Simulation summary

- Ge2 Mo1 Si2 W1 (P4/mmm, no. 123): WC density of states within about 0.2 eV of the Fermi level 0.147 states/eV per atom
- Ir2 Mo3 Pt2 W1 (Pmm2, no. 25): rSCAN density of states within about 0.2 eV of the Fermi level 0.493 states/eV per atom
- Nb1 Te4 W1 (P-6m2, no. 187): optB88-vdW density of states within about 0.2 eV of the Fermi level 0.548 states/eV per atom
- VWS2Se2, sheet: DFT-PBE density of states within about 0.2 eV of the Fermi level 0.584 states/eV per atom
- In1 Se2 Ta1 (P-6m2, no. 187): PW91 density of states within about 0.2 eV of the Fermi level 0.458 states/eV per atom, mean Fermi velocity 4.436 10⁵ m/s
- Nb1 Re1 Te4 (P-6m2, no. 187), at 4 GPa: rev-vdW-DF2 density of states within about 0.2 eV of the Fermi level 0.817 states/eV per atom
- AgCu5Sn2 (Pm), +2.4% uniaxial strain along [001]: DFT (LDA) density of states within about 0.2 eV of the Fermi level 0.247 states/eV per atom, energy relative to the unstrained cell 1.500 meV/atom, uniaxial stress, positive in tension 1.530 GPa
- Fe1 H1 O2 (Cmcm, no. 63), input structure: Cmcm, No. 63: DFT-PBEsol density of states within about 0.2 eV of the Fermi level 0.644 states/eV per atom, spin polarisation near the Fermi level -16.96 %, largest spin moment on one atom 3.265 μB, energy relative to the Pnma structure 93.10 meV/atom [lab value: Fe1 H1 O2 (Pnma): ordered moment 4.45 μB (for Fe, at 15 K, by neutron diffraction, on a powder)]
- Co1 Ir1 Si4 (R-3m, no. 166), at 1.5 GPa: WC density of states within about 0.2 eV of the Fermi level 0.336 states/eV per atom
- Al2 As4 In1 Sc1 (I4/mmm, no. 139): DFT (LDA) density of states within about 0.2 eV of the Fermi level 0.408 states/eV per atom
- TaInS2 (P-6m2), +1% uniaxial strain along [1-100]: AM05 density of states within about 0.2 eV of the Fermi level 0.314 states/eV per atom, mean Fermi velocity 5.099 10⁵ m/s
- Ag2 As2 S3 Se2 Te1 (Cm, no. 8): DFT-PBE density of states within about 0.2 eV of the Fermi level 0.308 states/eV per atom
- Nb2CN (R-3m), +1% biaxial strain in the (10-10) plane: WC density of states within about 0.2 eV of the Fermi level 0.318 states/eV per atom, mean Fermi velocity 7.276 10⁵ m/s
- S1 Se1 Sn2 Te2 (P3m1, no. 156): rev-vdW-DF2 density of states within about 0.2 eV of the Fermi level 0.471 states/eV per atom
- α-molybdenum disilicide (I4/mmm, no. 139): PBEsol+SOC density of states within about 0.2 eV of the Fermi level 0.089 states/eV per atom
- As2 Ga1 In1 (R-3m, no. 166), +0.8% biaxial strain parallel to (0001): PBE+D4 density of states within about 0.2 eV of the Fermi level 0.539 states/eV per atom, mean Fermi velocity 7.811 10⁵ m/s, energy relative to the unstrained cell 0.585 meV/atom, mean in-plane stress, positive in tension 0.521 GPa